Computed values

compound & symmetry & system & theory & calculated band gap [eV] & measured \\
\hline
VMnS4 & P-1 & - & vdW-DF-cx & 0.00 & - \\
rhombohedral ordered In₀.₆Al₀.₄Sb & R3m, #160 & - & TPSS & 0.41 & - \\
IrB & Pnma & (100) surface, 11.5 Å film & HSE06 & 0.00 & - \\
rhombohedral MgYRh₄Sb₂ & R-3m, #166 & (11-20) surface plane, 11.1 Å film & HSEsol & 0.00 & - \\
cubic TaMnRuGa & F-43m, #216 & (110) surface plane, 8.5 Å film & LDA & 0.00 & - \\
orthorhombic AgGaSe₂ & Pna2₁, #33 & - & r2SCANh & 1.53 & AgGaSe2 (Pna21): band gap = 1.83 eV (nanostructure, UV-vis absorption edge extrapolation) \\
monoclinic CsKHf₂Te₄ & Pm, #6 & - & HSE06 & 0.00 & - \\
trigonal TiNbMo & P3m1, #156 & (11-20) surface plane, 6.7 Å film & HSE03+SOC & 0.00 & - \\